Computed values

| crystal | space group | case | functional | result | experiment |
|---|---|---|---|---|---|
| SiSe2 | Ibam | +0.75% isotropic strain within the (100) plane | PBE+D3(BJ) | a-axis lattice constant 5.833 Å; lattice parameter b 9.537 Å; cell length c 5.882 Å; mass density 3.776 g/cc; mean nearest-neighbour distance 2.299 Å; minimum distance from Si to its nearest neighbors 2.299 Å | SiSe2 (Ibam): a = 6.003 Å (quoted from Pearson's Handbook, on the paper's own axes); unstrained SiSe2 (Ibam): density = 3.65 g/cm³ |
| Nb3Ga2 | P4/mbm | - | GGA-PBE | a-axis lattice constant 6.946 Å; cell length c 3.516 Å; mass density 8.186 g/cc; mean nearest-neighbour distance 2.593 Å | a = 6.922, c = 3.5 Å (diffraction) |
| NiFe | Fmmm | uniaxial [100] strain of +1% | GGA-PBEsol | a-axis lattice constant 4.967 Å; lattice parameter b 6.986 Å; cell length c 10.00 Å; mass density 8.767 g/cc; mean nearest-neighbour distance 2.452 Å; minimum distance from Fe to its nearest neighbors 2.445 Å | unstrained NiFe (tetrataenite, P4/mmm): density = 8.275 g/cm³ (calculated from cell) |
| WMoTe4 | P-6m2 | uniaxial [1-100] strain of +0.8% | rVV10 | a-axis lattice constant 3.617 Å; cell length c 14.22 Å; mass density 8.184 g/cc; mean nearest-neighbour distance 2.767 Å; minimum distance from W to its nearest neighbors 2.769 Å; distance from W to its farthest first-shell neighbor 2.775 Å | - |
| K3LaBr6 | Fm-3m | - | r²SCAN | a-axis lattice constant 11.99 Å; mass density 2.834 g/cc; mean nearest-neighbour distance 3.192 Å | - |
| TiNb7N8 | Cmmm | - | r²SCAN | a-axis lattice constant 6.214 Å; lattice parameter b 17.64 Å; cell length c 3.092 Å; mass density 7.939 g/cc; mean nearest-neighbour distance 2.164 Å | - |
| Ba3ZrTi2O9 | Cmmm | - | GGA-PBE | a-axis lattice constant 5.774 Å; lattice parameter b 17.32 Å; cell length c 4.113 Å; mass density 6.000 g/cc; mean nearest-neighbour distance 2.171 Å | - |
| TiW6 | Fmmm | - | GGA-PBE | a-axis lattice constant 3.183 Å; lattice parameter b 4.519 Å; cell length c 31.46 Å; mass density 16.89 g/cc; mean nearest-neighbour distance 2.748 Å | - |
| Y10Ge3Si3 | P-62m | -2.25% uniaxial strain along [0001] | GGA-PBE | a-axis lattice constant 8.511 Å; cell length c 6.261 Å; mass density 5.036 g/cc; mean nearest-neighbour distance 2.953 Å; minimum distance from Ge to its nearest neighbors 2.923 Å; distance from Ge to its farthest first-shell neighbor 3.624 Å | - |
| PtNiCu2Al4 | Pmmm | -2% isotropic strain within the (001) plane | GGA-PBEsol | a-axis lattice constant 2.953 Å; lattice parameter b 5.723 Å; cell length c 6.117 Å; mass density 7.853 g/cc; mean nearest-neighbour distance 2.538 Å; minimum distance from Al to its nearest neighbors 2.514 Å | - |
| BeHg2Zn | P21 | uniaxial [001] strain of -1.5% | GGA-PBEsol | a-axis lattice constant 4.723 Å; lattice parameter b 4.828 Å; cell length c 6.268 Å; mass density 11.21 g/cc; mean nearest-neighbour distance 2.433 Å; minimum distance from Be to its nearest neighbors 2.363 Å | - |
| InSn5 | F222 | -2% isotropic strain within the (001) plane | GGA-PBE | a-axis lattice constant 3.163 Å; lattice parameter b 8.189 Å; cell length c 25.68 Å; mass density 7.074 g/cc; mean nearest-neighbour distance 3.056 Å; minimum distance from In to its nearest neighbors 3.082 Å | - |